Computed values

When Cd substituting for Sn in La3NiSn [P63/mmc] (1 in 6) is calculated with BEEF-vdW, the N(E) within ~0.4 eV of E_F is 1.186 states/eV per atom.

We ran HSE06 on Sr3In2Sn2 [No. 71] and found that its N(E) within ~0.2 eV of E_F is 0.252 states/eV per atom.

When a neutral F interstitial in Na2MoF6 [P-31m] (27-atom cell) is calculated with GGA-PBEsol, the calculated largest energy gap near the Fermi level is 2.865 eV and the calculated energy gap between occupied and unoccupied states is 0.000 eV.

When the (110) facet of half-Heusler NiMnSb [No. 216] (d_slab = 4.1 Å) is calculated with GGA-PBEsol, the N(E) within ~0.2 eV of E_F is 0.625 states/eV per atom, the spin polarisation in the vicinity of the Fermi level is 66.12 % and the maximum spin magnetic moment on a single atom is 3.726 Bohr magnetons.

When a neutral vacancy on the In sublattice (next to 6 In, 1 Ni and 7 Rh) in Rh5NiIn6 [No. 10] (relative to the pure elements, supercell of 24 atoms) is calculated with WC (remark: doubtful: it includes the strain energy of another functional's geometry), the defect formation enthalpy ΔH_f is 2.2 eV.

We ran DD-PBE0 on the neutral N self-interstitial in perovskite LaZrNO2 (40-site supercell) and found that its calculated largest energy gap near the Fermi level is 2.047 eV, its calculated energy gap between occupied and unoccupied states is 2.047 eV, its total spin moment m_s of the cell is 1 Bohr magnetons and its maximum spin magnetic moment on a single atom is 0.222 Bohr magnetons. Experimentally, undoped LaZrNO2 (Pnma) has a band gap of 2.8 eV.

When Pb incorporated on the In sublattice in Y4InSnC2 [No. 187] (1-in-4 replacement) is calculated with LDA, the N(E) within ~0.4 eV of E_F is 0.520 states/eV per atom.

We ran PET-MAD-S 1.6 (machine-learned potential) on Y5AgSe4 [No. 12] and found that its volume per atom is 25 Å3/atom.

When La substituting for Ca (18-fold site) in Ca3Pt4Zn7 [P-1] (1 in 6) is calculated with r2SCAN+SOC, the N(E) within ~0.4 eV of E_F is 0.378 states/eV per atom.

We ran SevenNet-0 (machine-learned potential) on the (11-20) facet of Ag4Cu3Al [No. 160] (d_slab = 4.2 Å) and found that its surface energy per unit area is 1.0 J/m².

When K2AlGaSe4 [No. 5] is calculated with HSE06, the m_e* is 0.28 m_e.

We ran HSE06 on the (110) facet of RbSnCl2I [No. 2] (d_slab = 13.8 Å) and found that its conduction band minimum below the vacuum level is 2.8 eV.